DFT results

rock-salt GeSe (Fm-3m) / r2SCAN+rVV10 / shear modulus (Hill average) 49.03 GPa / Young's modulus (Hill average) 117.8 GPa / elastic constant C11 183.8 GPa / elastic constant C12 6.74 GPa / elastic constant C44 32.27 GPa / Poisson's ratio (Hill average) 0.202
trigonal SnW₂MoS₈ (P3m1) / optB88-vdW / density of states within about 0.4 eV of the Fermi level 0.071 states/eV per atom
cubic Ba₂AlTaO₆ (Fm-3m) / SevenNet-l3i5 (machine-learned potential) / lowest optical phonon at the zone centre (negative if imaginary) 131.9 cm⁻¹
tetragonal ordered Si₀.₅Sn₀.₅ (I-4m2), external pressure of 3 GPa / GGA-PBEsol / change in volume -3.639 %
NaCu3O2 (R-3m) / GGA-PBEsol (remark: doubtful) / mean electronic relative permittivity 5.983 / long-wavelength refractive index (mean over directions) 2.446
rock-salt VC (Fm-3m) / GGA-PBEsol / density 5.982 g/cm³ / mean distance to the nearest neighbour 2.060 Å / lattice constant a 4.119 Å / mean distance from the C site to its 6 nearest neighbours 2.060 Å; vs experiment: density 5.8 g/cm³ (NaCl type, X-ray density), a = 4.16 Å
MgO, 2D sheet / WC / ionization energy 4.62 eV
orthorhombic HfV₃O₈ (Pmmm) / GGA-PBEsol / density of states within about 0.4 eV of the Fermi level 0.547 states/eV per atom / spin polarisation near the Fermi level 93.39 % / largest spin moment on one atom 1.094 μB
tetragonal Sr₂TiIrS₆ (I4/m), external pressure of 3 GPa / GGA-PBE / density of states within about 0.2 eV of the Fermi level 0.414 states/eV per atom
monoclinic ZrSiO₄ (P2₁) / GGA-PBE / density 2.892 g/cm³ / mean distance to the nearest neighbour 1.763 Å / lattice constant a 5.992 Å / lattice constant b 4.235 Å / lattice constant c 8.294 Å / β of the conventional cell 90.00 °; vs experiment: ZrSiO4 (zircon, I41/amd): density 4.7 g/cm³ (mineral)
orthorhombic CoPtPdNi (Pmmm) / DFT-LDA / net magnetic moment 0.84 μB/atom
hcp Y (P6₃/mmc), uniaxial [11-20] strain of +1.5% / BLYP / lowest optical phonon at the zone centre (negative if imaginary) 84.36 cm⁻¹
tetragonal BiInN₂ (P4/mmm) / GGA-PBEsol / formation energy 0.54 eV/atom
rhombohedral Fe₃Pd₇Ga₄ (R3) / GGA-PBE / net magnetic moment 0.71 μB/atom
ScGaAl2O6 (Cm) / GGA-PBEsol / volume 10.6 Å³/atom
trigonal Ge₂BiAsTe₅ (P3m1), ordered P3m1 structure with 10% unlike-atom pairs / rev-vdW-DF2 / formation energy -0.09 eV/atom
tetragonal NbAs (I4₁md), under biaxial strain of -1.2% in the (001) plane / CHGNet 0.3.0 (machine-learned potential) (remark: without LO-TO splitting) / highest zone-center phonon frequency 178 cm-1; vs experiment: unstrained NbAs (non-centrosymmetric body-centred tetragonal (NbAs type), I41md): highest zone-centre phonon 268.2 cm⁻¹ (single crystal, 300 K, polarized micro-Raman)
trigonal ordered Mg₂Ge₀.₅Si₀.₅O₄ (P3m1) / TPSS / mean electron effective mass 0.42 m_e
wurtzite CuCl / GGA-PBEsol / volume 18.6 Å³/atom; vs experiment: volume 21.25 Å³/atom (diffraction)
monoclinic TaIrO₄ (P2₁/c) / GGA-PBEsol / volume 10.1 Å³/atom
spinel ZnIn2O4 (Fd-3m) / GGA-PBEsol / volume 12.6 Å³/atom
rhombohedral BaMgSTe (R3m) / optB86b-vdW (remark: doubtful) / mean electron effective mass 0.45 m_e
MgZnO2 (P4/mmm), -0.75% biaxial strain in the (001) plane / WC / energy relative to the unstrained cell 1.281 meV/atom / mean in-plane stress, positive in tension -2.229 GPa
rhombohedral RbLaS₂ (R-3m) / GGA-PBEsol / computed band gap 2.51 eV; vs experiment: RbLaS2 (R-3m): band gap 3.84 eV (doped, band edge in photoluminescence excitation)
VO₂(B), uniaxial [100] strain of -2% / GGA-PBEsol / net magnetic moment 0.33 μB/atom
Sn3SSe5 (P3m1), -1% biaxial strain in the (0001) plane / HSE06@PBE / computed smallest direct gap 1.412 eV; vs experiment: unstrained Sn3SSe5 (alloy, P-3m1): optical gap 1.41 eV (300 K, piezoreflectance)
antifluorite Be₂C, uniaxial [111] strain of -0.75% / GGA-PBE / computed band gap 1.15 eV
hexagonal KYMo₂O₆ (P-6m2) / MACE-MPA-0 (machine-learned potential) / volume 13.6 Å³/atom
HgPNI2 (Amm2), at 2 GPa / optB88-vdW / computed band gap 0.84 eV
orthorhombic Ni₃GeSi (Cmcm), [001]–[100] shear strain: +4.5% / GGA-PBEsol / mean distance to the nearest neighbour 2.300 Å / shortest distance from Ni to its first shell of neighbours 2.281 Å / longest distance from Ni to its first shell of neighbours 2.658 Å
tetragonal Ti₂N₂O (I4/mmm) / r²SCAN / lowest optical phonon at the zone centre (negative if imaginary) 205.2 cm⁻¹
Sr2Zr2SSe5 (Amm2) / GGA-PBE / lattice constant a 6.373 Å / lattice constant b 7.070 Å / lattice constant c 12.38 Å / density 4.673 g/cm³ / mean distance to the nearest neighbour 2.749 Å